According to HSE, K₂SiTe₃ (space group Cmc2₁, no. 36) has a calculated bandgap of 2.29 eV.

According to r²SCAN, Ni₃VTa₂ (space group P6₃/mmc, no. 194) has a calculated bandgap of 0.00 eV.

According to HSE, HfN₂ (space group P6₃/mmc, no. 194) has a calculated bandgap of 2.17 eV.

At the GGA-PBE level, VBO₃ (space group P6₃22, no. 182) shows a calculated bandgap of 0.00 eV.

According to HSE, YLuI₃Cl₃ (space group C2, no. 5) has a calculated bandgap of 4.16 eV.

According to r²SCAN, ZrPt (space group Cm) (no spin) has a calculated bandgap of 0.00 eV. In experiments on ZrPt (Cmcm), the band gap is 0 eV (a metal, no gap).

At the an optimally tuned hybrid with spin-orbit coupling level, SrSiF6 (space group I4/m) shows a calculated bandgap of 13.50 eV.

According to r2SCANh, SbTeI (space group C2/m, no. 12) has a calculated bandgap of 1.39 eV. In the lab, SbTeI (phase not stated) shows an optical gap of 1.28 eV (in the basal plane, light polarised E perpendicular to c).

According to GGA-PBE, CrLa₂O₆ (space group I-42m, no. 121) has a calculated bandgap of 2.38 eV. When CrLa2O6 (C2/c) is measured, the band gap is 2.39 eV (powder, diffuse reflectance absorption edge).

At the HSE level, β-BBO (BaB₂O₄) shows a calculated bandgap of 6.54 eV. In the lab, it shows a band gap of 6.2 eV (β, single crystal, 298 K, direct).

At the HSE level, CdPbTl₂Se₄ (space group C2, no. 5) shows a calculated bandgap of 0.72 eV.

According to HSE, GaKO₂ (space group Ima2, no. 46) has a calculated bandgap of 4.67 eV.

According to G0W0 with spin-orbit coupling, RbIO₄ (space group I4₁/amd, no. 141) has a calculated bandgap of 6.61 eV.

According to an optimally tuned hybrid, CaTiB₂O₆ (space group R-3, no. 148) has a calculated bandgap of 6.03 eV.

At the r2SCAN+rVV10 level, Ga₂Rb₂SeS₃ (space group Cm, no. 8) shows a calculated bandgap of 3.40 eV.

According to GGA-PBE, C14 ScMn2 (space group P63/mmc) has a calculated bandgap of 0.00 eV.

According to HSE, HfCuTlS₃ (space group Cmcm, no. 63) has a calculated bandgap of 1.74 eV.

At the GGA-PBEsol level, MnAsO₄·H₂O (space group C2/c, no. 15) shows a calculated bandgap of 1.08 eV.

According to HSE, Hg₃B₂O₆ (space group P-1, no. 2) has a calculated bandgap of 3.73 eV.

At the r2SCAN+rVV10 level, HgAgSI (space group P2₁2₁2₁, no. 19) shows a calculated bandgap of 1.54 eV.

At the DD-r2SCANH with spin-orbit coupling level, RbNiSe₂H (space group P2₁/m, no. 11) shows a calculated bandgap of 2.46 eV.

At the DD-r2SCANH with spin-orbit coupling level, celestine (SrSO₄) (space group Pnma, no. 62) shows a calculated bandgap of 10.45 eV.

According to HSE, cubic BaF₂ (space group Fm-3m, no. 225) has a calculated bandgap of 8.83 eV. When it is measured, the band gap is 10.5 eV.

At the DD-r2SCANH with spin-orbit coupling level, PdK₂Te₂ (space group Immm, no. 71) shows a calculated bandgap of 1.12 eV.